First-principles data

## Al₂Cu₂Pd₂TiZr (space group P-4m2)
vdW-DF-C09 results
density of states within about 0.2 eV of the Fermi level: 0.467 states/eV per atom

## GaAuTi (space group F-43m), constrained to the HfAuGa lattice
HSEsol results
computed smallest direct gap: 1.213 eV

## Li2Ga (space group Cmcm), -2% uniaxial strain along [010]
r2SCAN meta-GGA results
volume: 15 Å³/atom
measured: unstrained Li2Ga (Cmcm): volume 15.83 Å³/atom (diffraction)

## Sc₇YSr₄O₁₆ (space group Pm), at a pressure of 4 GPa
r2SCAN meta-GGA results
longest distance from Sc to its first shell of neighbours: 2.177 Å
change in volume: -2.502 %

## InCd₂NaSeS₃ (space group Cm)
DFT (PBEsol) results
remark: doubtful
mean electronic relative permittivity: 5.755
long-wavelength refractive index (mean over directions): 2.399

## Cs3Ag2Cl2Br3 (space group I4/mmm), +1% uniaxial strain along [110]
r2SCAN+SOC results
energy relative to the unstrained cell: 0.377 meV/atom
uniaxial stress, positive in tension: 0.318 GPa

## CdRh₂Ba (space group R-3m)
HSE06 hybrid DFT results
density of states within about 0.2 eV of the Fermi level: 0.314 states/eV per atom

## Sn₃Ga₃Au₂CuZr₃ (space group P-1)
MS-PBEl results
density of states within about 0.4 eV of the Fermi level: 0.397 states/eV per atom
energy of mixing from ZrAuGaSn and ZrCuGaSn in the Pmmm structure: 3.294 meV/atom

## In₂CdSiP₄ (space group I-42m)
DD-RSH-CAM results
computed band gap: 2.0 eV

## Cd₅MgTe₆ (space group R3)
HSE06 hybrid DFT results
computed band gap: 1.8 eV

## TiZrNi₂O₆ (space group R3)
r2SCAN meta-GGA results
formation energy: -2.5 eV/atom

## Nb₄Ti₂CN₅ (space group P3m1)
r2SCAN meta-GGA results
density: 7.143 g/cm³
mean distance to the nearest neighbour: 2.194 Å
lattice constant a: 2.955 Å
lattice constant c: 16.89 Å
mean distance from the Nb site to its 6 nearest neighbours: 2.223 Å

## NaCsS (space group P-6m2)
vdW-DF-cx results
lowest optical phonon at the zone centre (negative if imaginary): 76.75 cm⁻¹

## Hg₄Pb₂STe₅ (space group P3m1)
r2SCAN meta-GGA results
formation energy: -0.2 eV/atom

## TaO (space group R-3m)
r2SCAN meta-GGA results
remark: without LO-TO splitting
highest zone-center phonon: 346 cm-1

## Fe4PtNi (space group Cmmm)
HSE06 hybrid DFT results
computed band gap: 0.0 eV